DFT results

With HSE06, we obtain for B-ditantalum pentoxide (C2/c, No. 15) a calculated bandgap of 4.66 eV. In the lab, Ta2O5 (phase not stated) shows a band gap of 4.2 eV (300 K). With HSE06, we obtain for rhombohedral CdMoF6 (R-3, No. 148) a largest local magnetic moment (spin contribution) of 1.729 Bohr magnetons. With HSE06, we obtain for monoclinic ZrTaV4 (Cm, No. 8) (remark: doubtful: it includes the strain energy of another functional's geometry) a relative energy vs. Pmma ordering of 3.025 meV/atom. Calculations on tetragonal SrTe3 (P-42_1m, No. 113) with HSE06 yield a calculated bandgap of 1.27 eV. With PBEsol, we obtain for cubic Hf2CrMn (Fm-3m, No. 225) (uniaxial strain ∥ [111]: -1%) an electronic density of states near the Fermi level (within about 0.2 eV) of 1.123 states/eV per atom, a mean Fermi velocity ⟨v_F⟩ of 3.400 10⁵ m/s, a spin polarization ratio near the Fermi energy of -68.56 %, a largest local magnetic moment (spin contribution) of 1.697 Bohr magnetons, an energy relative to the unstrained structure of 0.843 meV/atom and a uniaxial tensile stress (negative in compression) of -1.591 GPa. With PBEsol, we obtain for monoclinic AuPTe (Cm, No. 8) (uniaxial strain ∥ [010]: -1.2%) (remark: doubtful: the k-mesh, or the interpolation on it, may be too coarse) an electronic density of states near the Fermi level (within about 0.2 eV) of 0.312 states/eV per atom. Calculations on MoB (I41/amd) (at 6 GPa) with SCAN+rVV10 yield a volume of 10.1 Å3/atom. When MoB (I41/amd) at ambient pressure is measured, the volume is 10.23 Å³/atom (diffraction). With HSE06, we obtain for rhombohedral Cd3HgS2Se2 (R-3m, No. 166) a calculated bandgap of 0.00 eV. With LAK, we obtain for rhombohedral CsAlS2 (R-3m, No. 166) a ΔH_f of -1.26 eV per atom. Calculations on monoclinic Cd4HgO5 (C2/m, No. 12) ((001) in-plane biaxial strain of +3.6%) with r²SCAN (remark: doubtful: the average over energy may be far from the value at the Fermi level itself, and can even change the other way) yield an electronic density of states near the Fermi level (within about 0.2 eV) of 0.165 states/eV per atom. Calculations on trigonal HgGeSe (P3m1, No. 156) with HSE06 yield an electronic density of states near the Fermi level (within about 0.2 eV) of 0.112 states/eV per atom. Calculations on monoclinic Li4CrFe3O8 (P2/m, No. 10) ((001) in-plane biaxial strain of -1.6%) with r²SCAN yield a distance from Li to its farthest first-shell neighbor of 2.133 Å and an out-of-plane strain normal to (001) of 0.824 %. Calculations on V2PdAuS4 (P312) with PBEsol+DMFT yield a maximum PM-phase persistent d-shell moment of 0.271 Bohr magnetons, a max. instantaneous d moment of 1.816 Bohr magnetons and a quasiparticle mass enhancement 1/Z of 1.275. With PBEsol, we obtain for tetragonal TaHg5 (P4/mmm, No. 123) a ΔH_f of 0.20 eV per atom. With SevenNet-0 (machine-learned potential), we obtain for orthorhombic In2Ga2As3Sb (Fmm2, No. 42) an arithmetic mean of the Voigt and Reuss shear moduli of 18.49 GPa, a VRH Young's modulus of 48.83 GPa, a Hill-averaged Poisson ratio of 0.320, an empirical-model Hv of 2.792 GPa, a polycrystalline longitudinal sound velocity of 3.644 km/s and a transverse sound velocity v_t of the polycrystalline aggregate of 1.873 km/s. With PBEsol, we obtain for tetragonal FeRh2Ga3 (P4/mmm, No. 123) (remark: without LO-TO splitting) a maximum zone-center phonon frequency (no LO-TO splitting) of 271 cm-1. With PBEsol, we obtain for cubic LiZrIrSi (F-43m, No. 216) an elastic tensor component C44 of 103.9 GPa, a Hill-averaged Poisson ratio of 0.297, a polycrystalline longitudinal sound velocity of 5.532 km/s, a transverse sound velocity v_t of the polycrystalline aggregate of 2.974 km/s and a Debye characteristic temperature from elastic data of 404.8 K. With PET-OMat-S (machine-learned potential), we obtain for rhombohedral Mn2Fe3Pd3 (R-3m, No. 166) (remark: not the ground state) an elastic tensor component C44 of 46.62 GPa, a Hill-averaged Poisson ratio of 0.317, a polycrystalline longitudinal sound velocity of 4.555 km/s, a transverse sound velocity v_t of the polycrystalline aggregate of 2.357 km/s and a Debye characteristic temperature from elastic data of 327.4 K. Calculations on monoclinic Cu4In3Bi (C2/c, No. 15) with HSE06 yield an electronic density of states near the Fermi level (within about 0.4 eV) of 0.297 states/eV per atom. Calculations on orthorhombic La6In2SnGe (F222, No. 22) with SevenNet-0 (machine-learned potential) yield a ΔH_f of -0.58 eV per atom. With OFR2, we obtain for MnNi7 (Fm-3m) a magnetic moment of 0.98 μ_B/atom. With r2SCAN+D3(BJ), we obtain for hexagonal CHF3 (P6_3, No. 173) (at a pressure of 8 GPa) (remark: doubtful: two programs disagree under rVV10) an electron band mass of 2.43 m_0. Calculations on tetragonal Y2Sc2O (P4/mmm, No. 123) (at a pressure of 6 GPa) with r2SCAN-L yield an electronic density of states near the Fermi level (within about 0.2 eV) of 1.040 states/eV per atom. With WC, we obtain for trigonal MgSnCl6 (P312, No. 149) a calculated bandgap of 1.79 eV.